Calculated properties

Measurements on BaSn3 (P63/mmc) find a volume of 30.93 Å³/atom (120 K, diffraction). With the RPA on the volume (on r2SCAN's orbitals), we obtain for BaSn3 (space group P63/mmc) a V_0 (RPA) of 30.91 Å³/atom. Calculations on Laves phase CsBi2 with the RPA on the volume (on r2SCAN's orbitals) yield a V_0 (RPA) of 37.26 Å³/atom.